Calculations on In6 S7 (P21/m) (ε_biax = -2.25% in the (010) plane) with DFT-r2SCAN yield a V/N of 22.7 A^3/atom. As measured, unstrained In6 S7 (P21/m) has a volume of 22.86 Å³/atom (diffraction).